Simulation summary

With r²SCAN+rVV10, we obtain for B8 beryllium selenide a volume per atom of 14.7 Å^3/atom.
Calculations on CrCu5 in P4/mmm with r2SCAN (remark: not the ground state; doubtful) yield a volume per atom of 11.4 Å^3/atom.
With HSEsol+SOC, we obtain for InGa3P3Sb in P3m1 (+0.8% biaxial strain in the (11-20) plane) a volume per atom of 23.4 Å^3/atom.
Calculations on TiMo2GaC2 in P63/mmc with vdW-DF3-opt1 yield a volume per atom of 11.9 Å^3/atom.
With HSE06, we obtain for Cu2GaAlO4 in I-4 a volume per atom of 11.5 Å^3/atom.
Calculations on Cd2SeS in P-4m2 (2 + 2 superlattice) with PET-OMat-S (machine-learned potential) yield a volume per atom of 28.0 Å^3/atom.
Calculations on Y2GaC in R-3m with r2SCAN yield a volume per atom of 21.3 Å^3/atom.
With r2SCAN, we obtain for TiRu3 in Pm-3m a volume per atom of 14.0 Å^3/atom.
Calculations on Sc5GaN6 in P2/m with r2SCAN yield a volume per atom of 11.1 Å^3/atom.
With PET-MAD-S 1.6 (machine-learned potential), we obtain for B4N3As in P3m1 a volume per atom of 7.5 Å^3/atom.
Calculations on Ga4C2SSe in I-4 with HSE12s yield a volume per atom of 16.3 Å^3/atom.
With PBEsol, we obtain for CuAgGeS2Te in Cm (+3% biaxial strain in the (010) plane) a volume per atom of 23.0 Å^3/atom.
Calculations on AgCd2AlTe4 in I-42m (at 1.5 GPa) with LDA yield a volume per atom of 30.4 Å^3/atom.
Calculations on SnSi4C5 in I-4 with PBEsol yield a volume per atom of 11.3 Å^3/atom.
Calculations on TaAu2Al in P63/mmc with r²SCAN+SOC yield a volume per atom of 17.4 Å^3/atom.
With SevenNet-l3i5 (machine-learned potential), we obtain for HfMoGe in Pnma (+1% uniaxial strain along [010]) a volume per atom of 17.3 Å^3/atom.
With r2SCAN, we obtain for Ca2LaTaO6 in R-3 a volume per atom of 14.5 Å^3/atom.
With r2SCAN, we obtain for Ag2GeSe2Te in Cmc21 a volume per atom of 27.6 Å^3/atom.
With HISS, we obtain for Ga6PAs4Sb in P3m1 a volume per atom of 22.9 Å^3/atom.
Calculations on CaCu2Sn in P4/mmm with PET-OMat-S (machine-learned potential) yield a volume per atom of 19.5 Å^3/atom.
Calculations on Re2MoS5Te in Cm with rVV10 yield a volume per atom of 19.7 Å^3/atom.
Calculations on As4Se5 in P21/m (at 1.5 GPa) with LDA yield a volume per atom of 23.8 Å^3/atom.
With GAM, we obtain for GaPO4 in C2221 a volume per atom of 14.9 Å^3/atom. In the lab, GaPO4 (C2221) shows a volume of 13.89 Å³/atom (diffraction).
With LDA, we obtain for Hf2AlN in Immm a volume per atom of 15.0 Å^3/atom.
Calculations on Mg3ZnO4 in Pm-3m (-1.5% uniaxial strain along [111]) with MACE-MPA-0 (machine-learned potential) yield a volume per atom of 9.7 Å^3/atom.
Calculations on SrPtAl2 in R-3m with r2SCAN yield a volume per atom of 23.0 Å^3/atom.
With HSE06, we obtain for MnAg3S4 in I-42m a volume per atom of 22.3 Å^3/atom.
Calculations on Na2InPb in F-43m with PET-OMAD-S (machine-learned potential) yield a volume per atom of 27.2 Å^3/atom.
With r²SCAN+D4, we obtain for MgAl2Se4 in I-42m a volume per atom of 24.8 Å^3/atom.
With PET-OMAD-S (machine-learned potential), we obtain for InAlN2 in Pmn21 a volume per atom of 12.7 Å^3/atom.
Calculations on Zn5S3Te2 in C2 (+1.5% uniaxial strain along [010]) with HSE06 yield a volume per atom of 23.3 Å^3/atom.
With PBEsol, we obtain for YMn2Ge2 in I4/mmm a volume per atom of 16.1 Å^3/atom.